First-principles data

rhombohedral Mg3ZnTi2O8 (R-3m, #166) | r²SCAN | ε(0): 10.8
rhombohedral LaHBrI (R3m, #160), under an applied pressure of 1.5 GPa | HSE06+D3 | dilatation ΔV/V: -6.986 %
stannite-type CZTSe, ε_biax = -2% in the (110) plane | PBEsol (remark: without LO-TO splitting) | highest optical phonon frequency at Γ: 230 cm⁻¹; vs measured: unstrained Cu2ZnSnSe4 (I-4): highest zone-centre phonon 236 cm⁻¹ (powder, Raman)
monoclinic Cu3Au2Sn (C2/m, #12), (010) in-plane biaxial strain of -3%, no out-of-plane cell relaxation | r²SCAN | mean density of states in a window of roughly ±0.2 eV centred on EF: 0.277 states/eV per atom